When a freestanding sheet of ε-gallium(II) selenide (4-layer stack) is calculated with PBE+D3(BJ), the ionization energy is 5.17 eV. In experiments on GaSe (P-6m2), the ionisation energy is 5.4 eV (ultraviolet photoemission in ultrahigh vacuum). When the neutral N(i) defect in orthorhombic TiMo2CrB4 (space group Amm2) (24-atom cell, chemical potentials of the pure elements) is calculated with DFT (r2SCAN) (remark: doubtful), the formation energy is 2.05 eV. When monoclinic HfSn2S5Se (space group Cm) is calculated with PET-OMAD-S+D3(BJ) (machine-learned potential) (remark: without LO-TO splitting), the highest zone-center phonon frequency is 330 cm-1. When monoclinic Cd2Hg3Se2Te3 (space group Cm) is calculated with MACE-MPA-0 (machine-learned potential), the formation energy is -0.34 eV/atom. We ran PBE0@PBE on trigonal WMoSeTe3 (space group P-3m1) (remark: doubtful: the step to a band edge, which was taken from another method's bands, may not hold here) and found that its calculated widest gap near the Fermi level is 1.436 eV and its calculated gap between filled and empty levels is 1.436 eV. When a cubic Cs3CoF6(110) slab (space group Fm-3m) (6.8 Å thick film) is calculated with DFT (PBE) (remark: not the ground state; doubtful: the cells may differ in a second way, such as a distortion that only some of them made, so their differences needn't come from the stated change), the calculated band gap is 0.37 eV. When a freestanding sheet of alpha-stannous oxide (space group P4/nmm) (2-layer stack) is calculated with vdW-DF-cx, the ionization energy is 4.41 eV. In the lab, SnO (P4/nmm) shows an ionisation energy of 4.65 eV (film, p-type, measured in air, photoelectron spectroscopy in air). When rhombohedral GaSc3O6 (space group R3) is calculated with PBE0, the calculated band gap is 6.82 eV. When a theta-aluminium oxide(110) slab (8.6 Å thick film) is calculated with HSE06@PBE, the ionization energy is 7.82 eV. We ran DFT (PBEsol) on Ru3Co2NiAl6 (space group P-3m1) and found that its volume is 12.3 Å³/atom. When the (11-20) surface of Al2CS (space group P3m1) (3.4 Å film) is calculated with DFT (PBE) (remark: doubtful: it includes the strain energy of another functional's geometry), the surface energy is 0.92 J/m2. When Bi substituting for W (site 2 of 2) in TaNbW2S8 (space group P1) (1 in 4) is calculated with PBE+D3(BJ), the substitution energy is 4.51 eV. We ran PET-MAD-S 1.6 (machine-learned potential) on a tetragonal TiCuAl2(110) slab (space group P4/mmm) (4.0 Å thick film) and found that its surface energy is 1.55 J/m2. When the neutral V(N) defect in cubic germanium(IV) nitride (space group I-43d) (Ge-rich case, periodic cell with 28 atoms) is calculated with DFT (PBEsol), the formation energy is 2.45 eV. When the Se(Cl) defect (next to 1 Mg and 2 Zn) in a sheet of Mg2ZnCl6 (1/18 substitution) is calculated with MACE-MPA-0 (machine-learned potential), the substitution energy is 2.03 eV. When an orthorhombic FeTeS(010) slab (space group Pmn21) (4.9 Å thick film) is calculated with DFT (PBE) (remark: doubtful), the surface energy is 0.81 J/m2. We ran HSE06@PBE on a freestanding sheet of monoclinic antimony(III) sulfide (space group C2/m) (number of layers: 1) and found that its electron affinity is 4.55 eV. When monoclinic Mg4Cd2SSe2Te3 (space group Cm) is calculated with PET-OMAD-S (machine-learned potential), the formation energy is -0.83 eV/atom. When a sheet of NbWSe4 (space group C2/m) (1 layer) is calculated with DFT-LDA, the calculated band gap is 0.00 eV. We ran DFT (r2SCAN) on the Se(S) defect in vaesite (nickel disulfide) (1/16 substitution) and found that its density of states within about 0.4 eV of the Fermi level is 0.699 states/eV per atom. We ran DFT (PBEsol) on the (010) surface of InGa3P2As2 (space group Cm) (8.0 Å film) and found that its ionization energy is 5.14 eV. We ran MACE-MPA-0 (machine-learned potential) on tetragonal Sr2SnBiP2 (space group P4mm) and found that its lowest optical phonon at the zone centre (negative if imaginary) is 11.00 cm⁻¹. We ran DFT-LDA on an orthorhombic PtNiGe2(100) slab (space group Pmn21) (5.3 Å thick film) and found that its surface energy is 1.63 J/m2. When the Sn(In) defect (3-fold site) in rhombohedral In2NAs (space group R3m) (x_Sn = 25%) is calculated with DFT (PBEsol), the lattice constant a is 3.931 Å, the lattice constant c is 19.47 Å, the mean distance from the doped site to its 3 nearest neighbours is 2.314 Å and the change in volume per atom is 2.053 %.